1. CsSbF₆ [R3̄]: DFT (PBE) V/N 20.6 A^3/atom [measured: volume = 18.62 Å³/atom (diffraction)]
2. TlBr [P42/nmc]: r2SCAN+rVV10 V/N 34.0 A^3/atom [measured: TlBr (Pm-3m): volume = 31.52 Å³/atom (diffraction)]
3. Cs₂ZnFeO₄ [I4̄]: r2SCAN+rVV10 V/N 17.5 A^3/atom
4. Cs2PbF6 [P-3m1]: HSEsol V/N 19.5 A^3/atom
5. Cs₅GdSe₄ [P4̄m2]: DFT (PBE) V/N 51.4 A^3/atom
6. Pt₂COCl₄ [P1̄]: r2SCAN+D4 V/N 22.7 A^3/atom
7. ZrMnBe [Cmcm], no spin: DFT (r2SCAN) V/N 13.4 A^3/atom
8. Fe₂NiIrPt [Cm]: DFT (r2SCAN) V/N 13.2 A^3/atom
9. Ta₃IrB₄ [Pmmm]: DFT (PBE) V/N 11.0 A^3/atom
10. Rb₂NaRhF₆ [Fm3̄m]: r2SCAN+rVV10 V/N 14.8 A^3/atom [measured: volume = 15.31 Å³/atom (diffraction)]
11. vacancy-ordered double perovskite Rb₂ZrCl₆: DFT (r2SCAN) V/N 29.6 A^3/atom [measured: volume = 29.29 Å³/atom (diffraction)]
12. AgCoF₃ [P2₁/m]: r2SCAN+U V/N 12.4 A^3/atom